According to revPBE, Ti2W2AlC3 [P3m1] (+2% uniaxial strain along [0001]) has a density of states within about 0.4 eV of the Fermi level of 0.296 states/eV per atom.
According to DFT-PBE, Ti2CN [R-3m] (+4.5% uniaxial strain along [1-100], other dimensions held) has a mean distance to the nearest neighbour of 2.162 Å, a shortest distance from N to its first shell of neighbours of 2.165 Å and a longest distance from N to its first shell of neighbours of 2.228 Å.
At the RPBE level, RuNiGe₂ [Pmc2₁] (remark: doubtful) shows a density of states within about 0.2 eV of the Fermi level of 0.190 states/eV per atom.
At the r²SCAN+rVV10 level, Ge₂HfTiO₆ [Fm-3m] shows an electron effective mass of 0.29 electron masses.
At the DFT-PBE level, Cu₃TeS₃Cl [R3m] (remark: doubtful) shows a hole mass (harmonic mean over directions) of 0.963 m_e.
At the DFT (r2SCAN) level, Zn₄GeSiO₈ [P3m1] shows a density of 5.307 g/cm³, a mean distance to the nearest neighbour of 1.812 Å, a lattice constant a of 5.992 Å, a lattice constant c of 4.933 Å and a mean distance from the Zn site to its 6 nearest neighbours of 2.138 Å.
According to DFT-PBE, MnSe [P6₃/mmc] (remark: not the ground state) has a volume of 19.2 Å³ per atom. Experiment gives MnSe (P63mc) a volume of 24.70 Å³/atom (diffraction).
At the PBE+D3 level, Ga₄TeSeS₂ [P3m1] shows a volume of 25.1 Å³ per atom.
At the HSE06@PBE level, Ba2HfZrO6 [P4/mmm] (+0.75% uniaxial strain along [001]) shows a calculated band gap of 5.16 eV.
At the DFT-PBE level, LiInO₂ [P4/nmm] shows a calculated smallest direct gap of 1.263 eV.
According to DFT (r2SCAN), Sc₄Mn₇Al [P-3m1] (-2% axial strain in the [11-20] direction) has a mean transverse strain of 0.721 %.
According to PET-OMat-S (machine-learned potential), CdCoF4 [Cmmm] (remark: without LO-TO splitting) has a highest zone-center phonon of 461 cm⁻¹.
At the DFT-PBEsol level, K₂SnO₃ [Pnma] ((100)-plane biaxial strain: +4.5%, cell clamped out of plane) shows an energy relative to the unstrained cell of 19.02 meV/atom and a mean in-plane stress, positive in tension of 3.731 GPa.
At the PBE+D3(BJ) level, VSnSe4 [P-3m1] (+1.5% biaxial strain in the (0001) plane) shows a density of states within about 0.2 eV of the Fermi level of 0.502 states/eV per atom, a spin polarisation near the Fermi level of 73.00 %, a largest spin moment on one atom of 1.348 μB, an energy relative to the unstrained cell of 3.498 meV/atom and a mean in-plane stress, positive in tension of 1.565 GPa.
According to DFT-PBE, In₃AlN₄ [C2/m] has a mean distance from the In site to its 6 nearest neighbours of 2.330 Å.
At the PW91 level, cassiterite (SnO₂) (ε_biax = +1.5% in the (001) plane) shows a lowest optical phonon at the zone centre (negative if imaginary) of 77.01 cm⁻¹.
At the DFT (r2SCAN) level, LaN [Fm-3m] (constrained to the PrN lattice) shows a density of states at the Fermi level of 0.213 states/eV per atom and a mean Fermi velocity of 3.307 10⁵ m/s.
According to DFT (LDA), SnGe3SSe3 [Pmm2] (at 2 GPa) has a calculated band gap of 0.00 eV.
At the DFT (r2SCAN) level, TiTaNb2Ru8 [R3m] shows a volume of 15.3 Å³ per atom.
At the WC level, Ag [Fm-3m] shows a density of states within about 0.2 eV of the Fermi level of 0.263 states/eV per atom, a mean Fermi velocity of 14.18 10⁵ m/s, an elastic constant C11 of 153.7 GPa, an elastic constant C12 of 119.7 GPa and an elastic constant C44 of 66.08 GPa. Measurements on it find a C11 of 120 GPa (fcc, single crystal, 298 K), a C12 of 90.7 GPa (single crystal) and a C44 of 45.4 GPa (cubic, 298 K).
According to DFT-PBEsol, epsilon-NbN [P63/mmc] (started as P63/mmc) has a formation energy of -1.37 eV per atom. Measurements on NbN (phase not stated) find a formation enthalpy of -235.1 kJ/mol (298 K).
At the DFT (r2SCAN) level, Nb3RuN4 [P3m1] (-0.75% biaxial strain in the (0001) plane) shows a calculated band gap of 0.00 eV.
At the DFT-PBE level, Ta2ZrN3 [P-62m] shows an elastic constant C33 of 621.5 GPa and an elastic constant C44 of 153.9 GPa.
At the Stillinger-Weber (force field) level, CdHgS₂ [P3m1] ((0001)-plane biaxial strain: +1.5%, cell clamped out of plane) shows an energy relative to the unstrained cell of 5.264 meV/atom and a mean in-plane stress, positive in tension of 2.192 GPa.